Computed values

We ran r²SCAN+rVV10 on NaPaSb2 [R-3m, No. 166] and found that its shear modulus of elasticity is 19 GPa and its elastic modulus (E) is 48 GPa.
When Ti8As2S9 [C2/m, No. 12] is calculated with r²SCAN (remark: the magnetic order is undecided), the magnetic moment is 0.00 μ_B/atom.
We ran HSE06 on LiTaMoO6 [P-421m, No. 113] and found that its computed smallest direct gap is 3.95 eV, its computed SOC-corrected band gap is 3.78 eV, its calculated density is 6.26 g/cm^3 and its decomposition energy ΔE_d (compound minus competing phases) is 36 meV per atom.
When Mg26GeSe27 [F-43m, No. 216] is calculated with HSEsol, the formation energy is -1.34 eV atom⁻¹.
When Ba8Sr8Ca7GdMo8O47N [P1, No. 1] is calculated with r²SCAN, the calculated density is 5.44 g/cm^3, the decomposition energy ΔE_d (compound minus competing phases) is 18 meV per atom and the cohesion energy is 5.81 eV atom⁻¹.
Measurements on Fe2O3 (hematite (alpha, corundum type), R-3c) find an ionisation energy of 6.6 eV (film, photoelectron spectroscopy). We ran r²SCAN on the (100) surface of Fe2O3 [C2/m] and found that its ionisation energy is 5.80 eV.
When Cd3S2Cl2 [I213, No. 199] is calculated with r²SCAN+rVV10, the mean atomic volume is 23.8 Å3/atom.
When ordered Sn0.5Si0.5O2 [I41/amd, No. 141] is calculated with r²SCAN, the mean atomic volume is 10.6 Å3/atom.
When Li16Zn8Al16Se37S2 [P1, No. 1] is calculated with r²SCAN+rVV10, the formation energy is -1.13 eV atom⁻¹.
When interstitial Cu in α-quartz SiO2 [P3121] is calculated with r²SCAN, against HSE06's band edges, the donor ionization energy ΔE_D from the conduction band edge is 1.74 eV, the acceptor level above the VBM is 6.04 eV and the deepest defect transition level, from the nearer of the VBM and CBM is 1.74 eV.
We ran r²SCAN on Rb3CaIO6 [R-3c, No. 167] and found that its calculated density is 4.28 g/cm^3, its decomposition energy ΔE_d (compound minus competing phases) is -33 meV per atom and its cohesion energy is 3.69 eV atom⁻¹.
We ran r²SCAN on CsZr14Ga4Si8Sb2 [Immm, No. 71] and found that its calculated density is 6.15 g/cm^3, its decomposition energy ΔE_d (compound minus competing phases) is 8 meV per atom, its cohesion energy is 5.51 eV atom⁻¹ and its electronic density of states at the Fermi level N(E_F) is 0.38 per eV per atom.